Q: What does rVV10 give for Sn incorporated on the Nb sublattice (site 1 of 3) in 4H-NbSe2 in P-6m2 (1/16 substitution) (remark: doubtful: the cell isn't fully relaxed)?
A: The near-Fermi-level density of states (DOS, window half-width ≈ 0.4 eV) is 0.741 states/eV per atom.

Task: estimate the HISS result for the (010) surface plane of Hf2Ti3Ge4 in P2_1/c (6.8 Å thin film).
Answer: calculated energy gap 0.00 eV

Task: estimate the hybrid DFT (HSE06) result for the neutral Mg vacancy (14-fold site) in CaMg6Cu6 in P6/mmm (vs. pure elements, 39 atoms/cell) (remark: doubtful: it includes the strain energy of another functional's geometry).
Answer: ΔE_f 0.27 eV

Q: What does PBEsol+DMFT give for the (10-10) surface plane of BaCoO2 in P3_121 (16.4 Å thin film)?
A: The maximum PM-phase persistent d-shell moment is 2.850 Bohr magnetons and the max. instantaneous d moment is 2.881 Bohr magnetons.

Task: estimate the MS-PBEl result for Sb incorporated on the Sn sublattice (7-fold site) in Pd2NiSn4 in R-3m (1/16 substitution).
Answer: near-Fermi-level density of states (DOS, window half-width ≈ 0.4 eV) 0.381 states/eV per atom

Task: estimate the DFT-LDA result for a neutral Ga vacancy in Sc6InGa in P4/mmm (32-atom cell, from the pure elements) (remark: doubtful: it includes the strain energy of another functional's geometry).
Answer: ΔE_f 3.71 eV

Q: What does HSEsol give for TiTaNbRh in F-43m?
A: The calculated energy gap is 0.00 eV.

Task: estimate the DFT (r2SCAN) result for NiSb2O6 in P4_2/mnm.
Answer: maximum spin magnetic moment on a single atom 1.700 Bohr magnetons
Experimentally, NiSb2O6 (P42/mnm) has an ordered moment of 1.6 μB (for Ni, 1.5 K, neutron powder diffraction).